Computed values

At the PBEsol level, rock-salt CaO shows a volume of 14 Å³/atom. In experiments on it, the volume is 13.94 Å³/atom (298 K, diffraction).
According to MACE-MPA-0+D3(BJ) (machine-learned potential), Al2GeO5 (Pnma, #62) has a volume of 11 Å³/atom.